Simulation summary

Pa5LiSe8 [I-4] was studied in DFT-r2SCAN, where its mean atomic volume equals 23.8 Å³/atom.
MnIn2Zr2S6 [C2/m] was studied in DFT-r2SCAN, where its mean atomic volume equals 24.1 Å³/atom.
In4Pd2MgY [Amm2] was studied in DFT-r2SCAN, where its mean atomic volume equals 21.4 Å³/atom.
Within DFT-r2SCAN, MnCrNb2 [P4/mmm] is found to have a mean atomic volume of 14.5 Å³/atom.
Within r2SCAN+rVV10, C14H19NO2 [P21] is found to have a mean atomic volume of 8.7 Å³/atom.
Within DFT-r2SCAN, Ga2Zn2Mg [I4/mmm] is found to have a mean atomic volume of 17.3 Å³/atom.
Sr3Ac2UP6 [C2/m] was studied in r2SCAN+rVV10, where its mean atomic volume equals 28.3 Å³/atom.
TiCrAgS4 [P2] was studied in DFT-r2SCAN, where its mean atomic volume equals 19.1 Å³/atom.
Sc3CBr3 [P21/m] was studied in DFT-r2SCAN, where its mean atomic volume equals 21.2 Å³/atom.
CeNaRb2Br6 [P2_1/c] was studied in r2SCAN+U, where its mean atomic volume equals 36.4 Å³/atom.
Al2MgLa3O9 [P-3m1] was studied in DFT-r2SCAN, where its mean atomic volume equals 11.2 Å³/atom.
Within DFT-r2SCAN, Cd2Rb3Cl2F5 [I4/mmm] is found to have a mean atomic volume of 20.8 Å³/atom.
C7H7BO3 [C2/c] was studied in r2SCAN+rVV10, where its mean atomic volume equals 9.3 Å³/atom.
Within r2SCAN+rVV10, B1 TlCl is found to have a mean atomic volume of 32.2 Å³/atom. Measurements on TlCl (Pm-3m) find a volume of 29.68 Å³/atom (diffraction).
Within r2SCAN+U, Co2YNaF8 [Cmmm] is found to have a mean atomic volume of 13.4 Å³/atom.
Sc4GaTeSe2 [P2/m] was studied in DFT-r2SCAN, where its mean atomic volume equals 22.0 Å³/atom.